Computed values

Crystal & Space group & System & Functional & Remark & Result & measured \\
\hline
CdNaO$_{4}$P & I$\bar{4}$ & - & DFT-LDA & - & atomic volume 14.7 Å^3/atom & CdNaO4P (Pna21): volume = 12.71 Å³/atom (diffraction) \\
Cd$_{2}$HgMgS$_{4}$ & Pm & - & DFT (PBEsol) & - & polycrystalline transverse sound velocity 1.848 km s⁻¹; elastic Debye temperature θ$_{D}$ 214.2 K & - \\
Br$_{6}$Cs$_{2}$MnSr & P$\bar{3}$m1 & - & DFT (PBEsol) & - & elastic constant C$_{44}$ 3.27 GPa; maximum local spin moment 4.475 μB; Poisson's ratio (Hill) 0.258; v$_{L}$ (polycrystal) 2.046 km s⁻¹; polycrystalline transverse sound velocity 1.169 km s⁻¹; elastic Debye temperature θ$_{D}$ 116.4 K & - \\
Pd$_{2}$PtZr & P4/mmm & - & DFT (PBEsol) & - & lowest optical phonon frequency at Γ (imaginary shown as negative) 132.0 cm-1; phonon-limited basal-plane resistivity at 300 K 11.80 uOhm cm; phonon resistivity ρ$_{ph}$ parallel to c at T = 300 K 12.81 uOhm cm; electron-phonon coupling constant λ 0.081; average distance an electron travels between collisions at 300 K 63.05 nm & - \\
AsCsZn & P4/nmm & - & DFT-LDA & without LO-TO splitting & highest phonon wavenumber at q = 0 (without LO–TO splitting) 218 cm-1 & - \\
pyrite-type N$_{2}$Si & - & under uniaxial strain of +1% in the [110] direction & r2SCAN meta-GGA & - & strain energy 1.868 meV per atom; uniaxial stress (+ tensile, − compressive) 8.131 GPa & - \\
LaNbO$_{4}$ & I4$_{1}$/a & under biaxial strain of +1.6% in the (001) plane & DFT (PBEsol) & - & static dielectric constant κ 18.3 & unstrained LaNbO4 (C2/c): static permittivity = 19.3 (powder, microwave dielectric measurement) \\
As$_{4}$CdGeIn$_{2}$ & I$\bar{4}$2m & - & SG4 & - & atomic volume 26.5 Å^3/atom & - \\
HfPt2Ag & P4/mmm & - & r2SCAN meta-GGA & - & E$_{form}$ -0.82 eV per atom & - \\
α-AgGaO$_{2}$ & R$\bar{3}$m & under biaxial strain of -3% in the (0001) plane & DD-r2SCANH & - & calculated lowest direct bandgap 3.562 eV & unstrained AgGaO2 (β, Pna21): band gap = 2.1 eV \\
SnYCsCl$_6$ & P312 & under biaxial strain of -2.25% in the (0001) plane & DFT (PBEsol) & without LO-TO splitting & highest phonon wavenumber at q = 0 (without LO–TO splitting) 256 cm-1 & - \\
Mg$_{2}$OSc$_{6}$ & Fm$\bar{3}$m & - & DFT (PBEsol) & without LO-TO splitting & highest phonon wavenumber at q = 0 (without LO–TO splitting) 382 cm-1 & - \\
Be$_{3}$CdSe$_{2}$Te$_{2}$ & R3m & - & r2SCAN meta-GGA & - & lowest optical phonon frequency at Γ (imaginary shown as negative) 39.24 cm-1 & - \\
ST12 Ge & - & under biaxial strain of -1.5% in the (001) plane & LAK & - & strain energy 5.022 meV per atom; ⟨σ$_{∥}$⟩ (tension positive) -2.430 GPa & - \\
CuIrMg$_{4}$Sn$_{2}$ & P$\bar{6}$m2 & - & rVV10 & - & atomic volume 20.0 Å^3/atom & - \\
AuH4WNS4 & I-4 & - & MACE-MPA-0+D3(BJ) (machine-learned potential) & - & atomic volume 16.2 Å^3/atom & - \\
SSc$_{2}$Te & P6$_{3}$/mmc & - & SCAN & - & E$_{form}$ -1.73 eV per atom & - \\
Cl$_{6}$CrCsNa & P312 & with the lattice vectors of CsNaMoCl$_{6}$ & DFT (PBEsol) & without LO-TO splitting & highest phonon wavenumber at q = 0 (without LO–TO splitting) 330 cm-1 & - \\
BiSBr & P21/m & +1.6% biaxial strain in the (100) plane & GW (G0W0@PBE) & - & calculated lowest direct bandgap 2.643 eV & BiSBr (Pnma): smallest direct gap = 1.97 eV (nanostructure, diffuse reflectance) \\
CsGeIO$_{6}$ & P312 & - & MS0 & - & harmonic average of the effective mass of holes over crystal directions 2.505 m₀ & - \\
AlNbO$_{6}$Pb$_{2}$ & Fm$\bar{3}$m & - & PET-OMat-S (machine-learned potential) & - & atomic volume 12.5 Å^3/atom & - \\
ZrGaCd2 & I4/mmm & - & HSE06 hybrid DFT & - & E$_{form}$ -0.16 eV per atom & - \\
AgLiSe$_{6}$Sr$_{2}$Y$_{2}$ & Amm2 & - & r2SCAN meta-GGA & - & atomic volume 25.5 Å^3/atom & - \\
Hg$_{2}$STe$_{3}$Zn$_{2}$ & Pm & under an applied pressure of 2 GPa & Stillinger-Weber (force field) & - & lowest optical phonon frequency at Γ (imaginary shown as negative) 34.22 cm-1 & - \\